crystal & space group & system & theory & remark & result & experiment \\
\hline
β-PtO2 & Pnnm & - & SevenNet-0 (machine-learned potential) & - & volume per atom 11 Å³ per atom & - \\
LiCoN & Pmn2_1 & +1.5% biaxial strain in the (010) plane & DFT (PBEsol) & - & R at 589 nm 55.99 %; n(589 nm) 3.140; k at 589 nm 3.377; n(193 nm) 1.621; k at 193 nm 1.597 & - \\
InGeP & P3m1 & - & PBEsol+D3(BJ) & - & volume per atom 24 Å³ per atom & - \\
C5H4N2O2 & P2_1/m & - & r2SCAN+D3(BJ) & without LO-TO splitting & top zone-centre optical mode 3244 cm⁻¹ & - \\
Hf4Ni4BiSb3 & Fmm2 & - & rVV10 & - & volume per atom 22 Å³ per atom & - \\
NbCo4Al & F-43m & - & DFT (PBEsol) & - & volume per atom 12 Å³ per atom & - \\
Sr2Ag2CuO2Se2 & I4/mmm & - & DFT (PBEsol) & - & DOS near EF (about ±0.2 eV) 0.228 states/eV per atom & - \\
hexagonal Mg2Ni & - & - & PET-OMat-S (machine-learned potential) & - & ΔEf -0.2 eV per atom & formation enthalpy = -51.9 kJ/mol \\
SrBi2O6 & P-31m & +2% uniaxial strain along [11-20] & hybrid DFT (HSE06) & - & calculated band-gap energy 2.6 eV & unstrained SrBi2O6 (PbSb2O6 type, P-31m): band gap = 1.93 eV \\
Tl2PdO2 & Immm & - & DFT (LDA) & without LO-TO splitting & top zone-centre optical mode 480 cm⁻¹ & - \\
Rh4Ni3 & Cm & at 7.5 GPa & SevenNet-0 (machine-learned potential) & - & volume per atom 13 Å³ per atom & - \\
C2MgN2Se2 & P21/c & at 4.5 GPa & HSE12s & - & calculated smallest valence-to-conduction band gap at the same k-point 3.695 eV & - \\
CuAu-I-type NiMn & - & on the lattice of RuMn & DFT (PBEsol) & - & ⟨dNN⟩ 2.574 Å; mean Ni-site bond distance (CN = 12) 2.586 Å & - \\
CCl2F2 & Fdd2 & at 3 GPa & HSE06+D3 & - & calculated smallest valence-to-conduction band gap at the same k-point 7.504 eV & - \\
Cr3P2 & P4/mbm & - & DFT (PBEsol) & - & magnetization M 0.5 μB per atom & - \\
Rh2CuAl & P2/m & - & DFT (LDA) & - & calculated band-gap energy 0.0 eV & - \\
Ba3NiO4 & R-3c & - & DFT (PBEsol) & - & volume per atom 18 Å³ per atom & - \\
ZnGaSnBi3 & Imm2 & on the lattice of ZnGaSnSb3 & DFT (LDA) & - & DOS near EF (about ±0.2 eV) 0.100 states/eV per atom & - \\
CoSnBr6 & R-3 & - & DFT (r2SCAN) & - & density ρ 4.936 g/cm^3; ⟨dNN⟩ 2.598 Å; cell length a 6.577 Å; c-axis length 17.70 Å; mean Br-site bond distance (CN = 2) 2.622 Å & - \\
Ni5GaSe2 & I4/mmm & -2% biaxial strain in the (001) plane & r2SCAN+rVV10 & - & cell length a 3.478 Å; c-axis length 18.68 Å; density ρ 7.661 g/cm^3; ⟨dNN⟩ 2.338 Å; minimum first-shell distance around Ga 2.459 Å; maximum first-shell Ga–neighbour separation r_max 2.505 Å & - \\
NbAs2 & Pa-3 & - & DFT (r2SCAN) & - & volume per atom 21 Å³ per atom & NbAs2 (C2/m): volume = 18.01 Å³/atom (295 K, diffraction) \\
W5Mo3 & P4/mmm & - & SevenNet-l3i5 (machine-learned potential) & - & K0 303 GPa & - \\
SnHgS2 & R-3m & at 1.5 GPa & DFT (PBEsol) & - & DOS near EF (about ±0.2 eV) 0.337 states/eV per atom; average vF 5.956 10⁵ m/s & - \\
TaFe6Zn & P4/mmm & - & WC & - & DOS near EF (about ±0.2 eV) 0.810 states/eV per atom; spin polarization around the Fermi energy -10.19 %; maximum atom-resolved spin moment 2.093 μB & - \\